Calculated properties

Q: What does PET-MAD-S 1.6 (machine-learned potential) give for AlInSc2N4 [R3m] (20% unlike-species pairs, R3m ordering)?
A: The total energy with respect to the R-3m configuration with 40% unlike-atom pairs is -0.084 meV per atom.

Q: What does PBE+U give for TiVO4 [Cmmm] (-1.6% biaxial strain in the (100) plane)?
A: The net magnetization is 0.17 μB/atom.

Q: What does GLLB-SC give for Ta2O5 [Cm]?
A: The calculated smallest direct gap is 5.612 eV.
When Ta2O5 (Amm2) is measured, the band gap is 4.0 eV (powder, diffuse reflectance).

Q: What does r²SCAN give for rutile TiO2 (-2% biaxial strain parallel to (001))?
A: The calculated band-gap energy is 2.27 eV.
In experiments on unstrained TiO2 (rutile, P42/mnm), the band gap is 3.0 eV (bulk).

Task: estimate the MACE-MPA-0 (machine-learned potential) result for Ti2CaBaO6 [Pmm2] (under uniaxial strain of +4.5% in the [010] direction).
Answer: cell volume per atom 12.9 A^3/atom

Q: What does r2SCAN+rVV10 give for B2NP [P-6m2]?
A: The cell volume per atom is 12.4 A^3/atom.

Task: estimate the r²SCAN result for Ir8Nb2TaTi [R3m] (cell parameters taken from TiTaNb2Co8).
Answer: calculated band-gap energy 0.00 eV

Q: What does PBEsol give for Mo7CrN8 [Pmm2]?
A: The cell volume per atom is 9.6 A^3/atom.